Computed values

formula; symmetry; system; measured; method; remark; result
CuTa; No. 166; neutral Ta-site vacancy (V_Ta), in the copper-rich limit, using a cell of 32 atoms; -; SevenNet-l3i5 (machine-learned potential); -; formation energy 1.90 eV
Hf5CN4; No. 87; neutral Hf-site vacancy (V_Hf) (next to 2 C and 4 N), supercell size: 30 atoms; -; DFT-PBE; -; "mean outward shift of the defect site's first shell of neighbours 0.095 Å; largest shift of a host atom 0.127 Å"
rhombohedral Bi; No. 166; -; volume = 35.38 Å³/atom (diffraction); DFT-PBEsol; -; volume 34.3 Å³/atom
PdTiSi2; No. 11; (010)-oriented surface, 7.1 Å slab; -; PET-OMat-S (machine-learned potential); -; surface energy 1.27 J/m2
RuSe2; Pnnm; (100) surface, 12.3 Å film; -; DFT-PBEsol; doubtful: it includes the strain energy of another functional's geometry; surface energy 1.74 J/m2
MoNb; No. 65; (100)-oriented surface, 8.1 Å slab; -; DFT-PBE; -; density of states within about 0.2 eV of the Fermi level 1.120 states/eV per atom
2H-SiGe; -; (10-10)-oriented surface, film thickness: 6.8 Å, termination: H; Si0.5Ge0.5 (alloy, amorphous): optical gap = 1.45 eV (film, hydrogenated a-Si,Ge:H, about 50 at.% Ge, glow discharge, Tauc plot); PBE0@PBE; -; calculated band gap 2.31 eV
Zn2ScTe3H; No. 187; (11-20)-oriented surface, 3.9 Å slab; -; AM05; -; electron affinity 4.63 eV
Pb; Fm-3m; (001) surface, 7.4 Å film; -; WC; doubtful; density of states within about 0.2 eV of the Fermi level 0.806 states/eV per atom
InGaN2; P-4m2; Sn substituting for In, under -0.5% of biaxial strain in the (001) plane (on the ordered crystal's own axes), 1 in 8; -; r²SCAN+rVV10; doubtful; substitution energy 0.81 eV
FeNi; No. 187; (11-20)-oriented surface, 8.8 Å slab; -; vdW-DF-cx; -; "density of states within about 0.2 eV of the Fermi level 1.027 states/eV per atom; spin polarisation near the Fermi level -60.65 %; largest spin moment on one atom 3.110 μB"
Sn3HfO8; No. 21; -; -; rev-vdW-DF2; -; "calculated widest gap near the Fermi level 2.052 eV; calculated gap between filled and empty levels 2.052 eV"
Mg4HfZrO8; C2/m; neutral Hf-on-Mg antisite (6-fold site), 28-atom cell; -; vdW-DF2; doubtful: the moment doesn't fit the electron count, so bands are partly filled on this k-mesh; "net spin moment of the cell 1.441 μB; largest spin moment on one atom 0.634 μB"
Ti6AlTlN2; Fm-3m; -; -; DFT-PBE; -; volume 14.5 Å³/atom
PtZrS2Se2; -; I dopant on a S site (I_S) (next to 1 Pt and 2 Zr) in a sheet, with 25% iodine; -; LAK; doubtful; electron affinity 5.19 eV
Mo2WHfSeTe7; No. 6; -; -; DFT-PBE; -; density of states within about 0.4 eV of the Fermi level 0.351 states/eV per atom
wurtzite GaSb; No. 186; (10-10)-oriented surface, 11.2 Å slab; GaSb (F-43m): ionisation energy = 4.76 eV; LAK; -; ionization potential 4.60 eV
FeCo; No. 65; -; FeCo (Pm-3m): volume = 11.66 Å³/atom (diffraction); SevenNet-0 (machine-learned potential); doubtful: it relaxed to a cell whose proportions differ from the given one's by over 8%; volume 11.3 Å³/atom
WSTe; No. 160; sheet, 2-layer; -; PBE+D3(BJ); doubtful; ionization potential 3.21 eV
BiSi2NbO8; No. 119; (100)-oriented surface, 10.3 Å slab; -; PBE0@PBE; -; calculated band gap 4.09 eV
GaAlIn2P3As; No. 8; -; -; PBE+D3(BJ)-ATM; -; "shear modulus (Hill average) 37.03 GPa; Young's modulus (Hill average) 94.68 GPa; energy of mixing from In2Ga2P3As and In2Al2P3As in the Cmm2 structure 0.908 meV/atom; Poisson's ratio (Hill average) 0.278; Vickers hardness (empirical estimate) 5.592 GPa; longitudinal speed of sound in a polycrystal 5.250 km/s"
Al2NP; P3m1; (11-20) surface, 7.0 Å film; -; DFT-PBE; -; ionization potential 5.32 eV
Cd2AsCl; No. 156; -; -; DFT-PBE; -; bulk modulus 24 GPa
rock-salt ZrC; No. 225; -; bulk modulus = 206 GPa (298 K); DFT-PBE; -; bulk modulus 223 GPa